compound  space group  system  method  remark  result  measured
PdTe2  Pa-3  at 4 GPa  r2SCAN meta-GGA  -  volume 23.6 Å3/atom  PdTe2 (P-3m1) at ambient pressure: volume = 23.90 Å³/atom (113 K, diffraction)
ReLi$_4$Cs$_2$O$_6$  #164  -  HSE06 hybrid DFT  -  magnetic moment 0.08 μ_B/atom  -
Ni$_4$PdPt$_2$  #12  ferromagnetic (010) sheets with alternating magnetization  DFT (PBEsol)  doubtful: a label or description may not fit the structure that was computed  volume 12.4 Å3/atom  -
In3BN2As2  Pmm2  -  OFR2  -  heat of formation 0.17 eV atom⁻¹  -
Mg4CdHgS6  P1  -  evGW0@r2SCAN  -  computed bandgap energy 3.76 eV  -
Hf7AlC2N2  Pmm2  at 12 GPa  r2SCAN meta-GGA  -  volume 14.4 Å3/atom  -
Li2CoCrO4  C2/m  +1.5% uniaxial strain along [001]  DFT (PBEsol)  -  distance from oxygen to the furthest atom in its first coordination sphere 2.191 angstrom; average lateral strain -0.371 %  -
ordered ZnSe$_{0.8}$Te$_{0.2}$  #160  -  SevenNet-0 (machine-learned potential)  -  shear modulus (VRH average) 19.08 GPa; polycrystalline Young's modulus (Hill) 51.22 GPa; elastic stiffness c11 84.98 GPa; elastic stiffness c12 41.63 GPa; elastic stiffness c13 35.02 GPa; elastic stiffness c33 93.33 GPa  -
NiPt$_3$Fe$_4$  #139  -  LDA (VWN)  -  average DOS within approximately ±0.2 eV of the Fermi level 0.706 states/eV per atom; degree of spin polarisation around E$_F$ -31.85 %; maximum spin magnetic moment on a single atom 2.742 Bohr magnetons  -
MoZnPb$_2$O$_6$  #87  -  r2SCAN meta-GGA  -  CBM effective mass 1.36 m_0  -
Sb3Ga3N5As  P3m1  -  r2SCAN+rVV10  -  average DOS within approximately ±0.4 eV of the Fermi level 0.209 states/eV per atom  -
SnRuSr$_2$O$_6$  #123  -  HSE06 hybrid DFT  -  computed bandgap energy 0.00 eV  -
Zn$_2$CdMg$_3$S$_6$  #8  -  HSE06 hybrid DFT  -  volume 22.2 Å3/atom  -
Al$_3$Fe$_2$RhZr$_3$  #189  -  r2SCAN+rVV10  -  computed bandgap energy 0.00 eV  -
ZrIn$_4$Te$_4$  #2  ε_[001] = +2%, uniaxial  r2SCAN meta-GGA  -  volume 33.1 Å3/atom  -
Sn$_4$WC$_5$  #156  -  PET-MAD-S 1.6 (machine-learned potential)  -  heat of formation 0.76 eV atom⁻¹  -
Ni3PtAu2Cu9  Cm  -  DFT (PBEsol)  -  volume 12.4 Å3/atom  -
TaWS2Te2  P3m1  -  DFT-LDA  doubtful: it includes the strain energy of another functional's geometry  heat of formation -0.59 eV atom⁻¹  -
MgScNO  Pbcm  at 4.5 GPa  r2SCAN meta-GGA  -  CBM effective mass 0.66 m_0  -
ordered Hf$_{0.25}$Zr$_{0.75}$P  #187  P$\bar{6}$m2 ordering, 15% unlike pairs  PET-OMat-S (machine-learned potential)  -  energy difference ΔE with respect to the P$\bar{3}$m1 ordered configuration 0.170 meV per atom  -
ZrS  P4/nmm  +3% biaxial strain in the (110) plane  GFN1-xTB (tight binding)  -  volume 20.9 Å3/atom  unstrained ZrS (P4/nmm): volume = 19.88 Å³/atom (diffraction)
HgCd$_2$SeTe$_2$  #44  -  DFT (PBEsol)  -  computed bandgap energy 0.00 eV  -
HfGeSi$_2$O$_8$  #143  -1.6% (0001) biaxial strain  r2SCAN meta-GGA  -  volume 18.1 Å3/atom  -
ZrMoSn2S8  C2/m  -  PET-MAD-S 1.6 (machine-learned potential)  -  shear modulus (VRH average) 25.13 GPa; polycrystalline Young's modulus (Hill) 62.07 GPa; VRH Poisson's ratio 0.235; polycrystalline longitudinal sound velocity 4.236 km/s; aggregate shear-wave velocity V$_S$ 2.493 km/s; elastic Debye temperature θ$_D$ 287.9 K  -